Simulation summary

Task: estimate the SevenNet-0 (machine-learned potential) result for SnGe2SiO8 (#5).
Answer: average volume per atom 16 Å³ per atom

Q: What does r²SCAN give for CuIn (#221)?
A: The average volume per atom is 17 Å³ per atom.

Task: estimate the rigid-ion Morse (force field) result for Ruddlesden-Popper Sr2SnO4 (#139) (under biaxial strain of -0.75% in the (001) plane).
Answer: average volume per atom 15 Å³ per atom

In the lab, CuInO2 (R-3m) shows a volume of 13.60 Å³/atom (diffraction).
Q: What does PET-OMat-S (machine-learned potential) give for delafossite CuInO2 (R-3m)?
A: The average volume per atom is 14 Å³ per atom.

Task: estimate the PBE+U result for K4NaCrO4 (Pmmn).
Answer: average volume per atom 20 Å³ per atom

Task: estimate the GGA-PBEsol result for Pd4Ni2Si3 (#38).
Answer: average volume per atom 13 Å³ per atom

Measurements on HfSi (Pnma) find a volume of 16.97 Å³/atom (diffraction).
Q: What does DFT-LDA give for HfSi (#65)?
A: The average volume per atom is 17 Å³ per atom.

Q: What does DFT-LDA give for TiMo3Ru4 (#65)?
A: The average volume per atom is 14 Å³ per atom.

Q: What does GGA-PBE give for Ba2SbTaO6 (#225)?
A: The average volume per atom is 16 Å³ per atom.

Measurements on TaN (P-62m) find a volume of 11.34 Å³/atom (diffraction).
Task: estimate the PET-OMat-S (machine-learned potential) result for epsilon-TaN (#189).
Answer: average volume per atom 12 Å³ per atom

Q: What does GGA-PBEsol give for Mg3ZnSn2O8 (#166)?
A: The average volume per atom is 11 Å³ per atom.

In experiments on unstrained Cu2O (Pn-3m), the volume is 12.96 Å³/atom (diffraction).
Task: estimate the DFT-LDA result for Cu2O (Pn-3m) (+1% uniaxial strain along [110]).
Answer: average volume per atom 12 Å³ per atom

Task: estimate the GGA-PBEsol result for Ti2ZrO6 (Immm).
Answer: average volume per atom 10 Å³ per atom

In experiments on unstrained AgSbS2 (C2/c), the volume is 23.17 Å³/atom (diffraction).
Q: What does PET-OMat-S (machine-learned potential) give for AgSbS2 (Pmmm) (+0.8% biaxial strain in the (001) plane)?
A: The average volume per atom is 25 Å³ per atom.

Task: estimate the GGA-PBEsol result for TiPtSi (#62).
Answer: average volume per atom 15 Å³ per atom

In experiments on Al2SiO5 (P-1), the volume is 9.17 Å³/atom (298 K, diffraction).
Task: estimate the rigid-ion Morse (force field) result for kyanite (Al2SiO5).
Answer: average volume per atom 9 Å³ per atom

Experiment gives SnSe (Fm-3m) a volume of 27.27 Å³/atom (diffraction).
Q: What does MACE-MPA-0 (machine-learned potential) give for rock-salt SnSe (#225)?
A: The average volume per atom is 28 Å³ per atom.

Task: estimate the GGA-PBEsol result for Na3AlCSe (#46).
Answer: average volume per atom 20 Å³ per atom

Q: What does r²SCAN give for Ba2ScTaO6 (P4/mmm)?
A: The average volume per atom is 14 Å³ per atom.

In experiments on RbAgO (I4/mmm), the volume is 23.74 Å³/atom (diffraction).
Q: What does DFT-LDA give for RbAgO (#139)?
A: The average volume per atom is 23 Å³ per atom.

Task: estimate the PET-OMAD-S (machine-learned potential) result for RuCo2PdSi8 (#123) (P = 2 GPa).
Answer: average volume per atom 14 Å³ per atom

Q: What does rigid-ion Morse (force field) give for ZnSnO3 (#155) (under biaxial strain of -1.2% in the (0001) plane)?
A: The average volume per atom is 11 Å³ per atom.

Q: What does GFN1-xTB (tight binding) give for SnBi2Te4 (I-4m2) (at 3 GPa)?
A: The average volume per atom is 29 Å³ per atom.

In experiments on Ta (P-421m), the volume is 18.41 Å³/atom (diffraction).
Q: What does TPSS give for fcc Ta?
A: The average volume per atom is 19 Å³ per atom.

Task: estimate the PET-OMAD-S (machine-learned potential) result for Ag3CuBr4 (#166).
Answer: average volume per atom 22 Å³ per atom

When Sc (P63/mmc) is measured, the volume is 25.00 Å³/atom (diffraction).
Task: estimate the GGA-PBEsol result for β-Sc.
Answer: average volume per atom 24 Å³ per atom

Task: estimate the SevenNet-0 (machine-learned potential) result for HfSO5 (#62).
Answer: average volume per atom 16 Å³ per atom

Task: estimate the DFT-LDA result for Sn4Pb9Si3 (P3m1).
Answer: average volume per atom 32 Å³ per atom

Q: What does rev-vdW-DF2 give for Ge2As2Te5 (P-3m1) (+4.5% biaxial strain in the (0001) plane)?
A: The average volume per atom is 29 Å³ per atom.

Q: What does GGA-PBE give for Li5PS4Cl2 (#38) (under uniaxial strain of -1.5% in the [010] direction)?
A: The average volume per atom is 19 Å³ per atom.

Task: estimate the GGA-PBEsol result for SiGe5N8 (#9) (under biaxial strain of -1.6% in the (001) plane).
Answer: average volume per atom 12 Å³ per atom

Task: estimate the DFT-LDA result for NbSiC2 (#186).
Answer: average volume per atom 12 Å³ per atom